DFT results

Within r2SCAN+D3(BJ), monoclinic ThTe2I2 (space group C2/m, no. 12) is found to have an a-axis length of 7.687 Å, a b of 14.43 Å and a c of 7.791 Å. Experimentally, ThTe2I2 (C2/m) has a = 7.642, b = 14.336, c = 7.727 Å (diffraction, on the paper's own axes).
Within GGA-PBE, the (10-10) surface of ZrN (space group P63/mmc) (5.5 Å film) is found to have a surface energy σ of 1.94 J m-2.
Within GGA-PBE, the (001) surface of HfTiSi4 (space group P2/c) (12.1 Å film) is found to have an electronic DOS in a window of about ±0.2 eV centered on the Fermi energy of 0.474 states/eV per atom.
Within GGA-PBEsol, the (0001) surface of trigonal Li5In4 (space group P-3m1, no. 164) (8.8 Å slab) (remark: doubtful) is found to have a vacuum work function of 2.90 eV.
Neutral interstitial F (F_i) in rutile magnesium difluoride (space group P42/mnm, no. 136) (biaxially strained by -2.4% in the (001) plane, supercell of 24 atoms, magnesium-rich) was studied in MACE-MPA-0 (machine-learned potential), where its defect formation enthalpy ΔHf equals 6.98 eV.
Within GGA-PBEsol, orthorhombic YGaAlN3 (space group Imm2, no. 44) is found to have an a-axis length of 3.075 Å, a b of 4.587 Å, a c of 9.241 Å, a crystallographic density Dx of 5.799 g/cm3, a mean NN distance of 2.083 Å and an average distance between Ga and its 6 nearest neighbours of 2.205 Å.
A Bi-on-Mg substitution (Bi_Mg) (site 2 of 3) in orthorhombic Mg5ZnO6 (space group Cmmm, no. 65) (substitution level 1/10) was studied in r²SCAN (remark: doubtful: it includes the strain energy of another functional's geometry), where its substitution energy equals 8.95 eV.
The (11-20) surface of delafossite LaCuO2 (space group R-3m) (3.8 Å film) was studied in GGA-PBEsol, where its electron affinity equals 1.75 eV.
Within HSE06@PBE, ilmenite-type zinc tin trioxide (space group R-3, no. 148) is found to have a calculated energy band gap of 2.98 eV. Experimentally, it has a band gap of 3.7 eV (powder, optical absorption).
Within LDA, the (110) surface of chalcopyrite AgGaS2 (space group I-42d) (4.0 Å film) is found to have an IP of 6.50 eV.
Within LDA, the (10-10) surface of LiMg2 (space group R32) (7.9 Å film) is found to have a calculated energy band gap of 0.00 eV.
Within PBE+U, the (010) surface of TiSiO4 (space group Cmmm) (9.4 Å film) (remark: doubtful: it includes the strain energy of another functional's geometry) is found to have a surface energy σ of 1.30 J m-2.